{"formula": "hexagonal CLi6Se", "sg": "P-6m2", "xc": "PBEsol", "ρ [g/cm3]": 2.119, "minimum first-shell distance around Li [Å]": 2.063}
{"formula": "monoclinic AlGaO3", "sg": "Cm", "case": "under uniaxial strain of +3% in the [001] direction, other dimensions fixed", "xc": "PBEsol", "me* [m_0]": 0.30}
{"formula": "orthorhombic Ge5Si", "sg": "Imm2", "case": "(001) biaxial strain, ε = +1.5%", "xc": "PET-OMAD-S (machine-learned potential)", "remark": "without LO-TO splitting", "ω_max(Γ) [1/cm]": 371}
{"formula": "Si2N2O", "sg": "Cmc21", "case": "+1.2% biaxial strain in the (010) plane", "xc": "PBEsol", "volume per atom [A^3/atom]": 12.2, "measured": "unstrained Si2N2O (Cmc21): volume = 11.82 Å³/atom (diffraction)"}
{"formula": "orthorhombic ordered In0.5Al0.5As0.5P0.5", "sg": "Pmm2", "xc": "PBE+D3(BJ)", "volume per atom [A^3/atom]": 24.2}
{"formula": "monoclinic ordered Cd0.5Zn0.5WO4", "sg": "P2", "case": "(001) biaxial strain, ε = -3%", "xc": "vdW-DF-cx", "remark": "doubtful", "direction-averaged hole mass mh (harmonic mean) [m_0]": 1.335}
{"formula": "trigonal ordered Hf0.5Zr0.5Se1.5Te0.5", "sg": "P3m1", "xc": "r²SCAN+D3(BJ)", "E_f [eV/atom]": -1.42}
{"formula": "Rb3Lu2P3", "sg": "R-3m", "xc": "revPBE", "volume per atom [A^3/atom]": 42.5}
{"formula": "Al8P3As5", "sg": "Cm", "case": "Cm order with 46% unlike pairs", "xc": "PBE", "E_f [eV/atom]": -0.53}
{"formula": "HfS2Se6Sn3", "case": "2D sheet", "xc": "PBE", "conduction band minimum below the vacuum level [eV]": 5.64}
{"formula": "tetragonal germanium dioxide", "case": "+1% (001) biaxial strain, out-of-plane dimension fixed", "xc": "PBE", "E_strain [meV atom⁻¹]": 2.225, "mean in-plane stress (negative in compression) [GPa]": 3.917}
{"formula": "t-selenium", "case": "+2% [0001] uniaxial strain", "xc": "HSE06@PBE", "computed bandgap energy [eV]": 0.76, "measured": "unstrained Se (grey (trigonal), P3121): band gap = 1.8 eV"}
{"formula": "rhombohedral BInPSb", "sg": "R3m", "case": "under 3 GPa", "xc": "PBE", "me* [m_0]": 0.31}
{"formula": "AgGaSSe", "sg": "P3m1", "xc": "r²SCAN+rVV10", "remark": "doubtful: it includes the strain energy of another functional's geometry", "E_f [eV/atom]": -0.17}
{"formula": "tetragonal ordered Ta0.5Nb0.5Ru3", "sg": "P4/mmm", "case": "-0.75% [100] uniaxial strain", "xc": "r2SCAN", "remark": "doubtful", "E_strain [meV atom⁻¹]": 0.731}
{"formula": "tetragonal ordered MgHf0.5Ti0.5O3", "sg": "P4/mmm", "xc": "PBEsol", "remark": "doubtful", "direction-averaged hole mass mh (harmonic mean) [m_0]": 1.595}
{"formula": "orthorhombic TaZr", "sg": "Cmmm", "xc": "PBEsol", "density of states at the Fermi energy [states/eV per atom]": 1.651, "mean Fermi velocity ⟨vF⟩ [10⁵ m/s]": 4.356, "Hill shear modulus [GPa]": 34.87, "Hill Young's modulus EH [GPa]": 96.71, "Poisson's ratio (Hill)": 0.387, "polycrystalline P-wave velocity [km/s]": 4.027}
{"formula": "monoclinic GeO6Si2", "sg": "C2", "case": "(001) biaxial strain, ε = +2%", "xc": "HSE06@PBE", "computed direct gap Eg,dir [eV]": 6.621}
{"formula": "W2Mo2SeTe7", "sg": "Pm", "case": "+4.5% shear strain between [010] and [001]", "xc": "rVV10", "computed bandgap energy [eV]": 0.00}
{"formula": "tetragonal InN4Sc2Y", "sg": "I-4m2", "case": "-2% [110] uniaxial strain", "xc": "PBEsol", "strain averaged over the two transverse directions [%]": 0.452}
{"formula": "silicon-XII", "xc": "revPBE", "volume per atom [A^3/atom]": 18.4, "measured": "Si (Fd-3m): volume = 20.02 Å³/atom (298 K, diffraction)"}
{"formula": "orthorhombic Nb3Si8W", "sg": "Immm", "xc": "MACE-MPA-0 (machine-learned potential)", "lowest ω_opt(Γ) (< 0 if imaginary) [1/cm]": 135.5}
{"formula": "hexagonal GeNi3Pt3Si2", "sg": "P-6", "xc": "PET-OMat-S (machine-learned potential)", "remark": "without LO-TO splitting", "ω_max(Γ) [1/cm]": 368}
{"formula": "monoclinic ordered Si0.5Ge0.5", "sg": "P21/m", "case": "(001) biaxial strain, ε = -1%", "xc": "r2SCAN", "me* [m_0]": 0.27}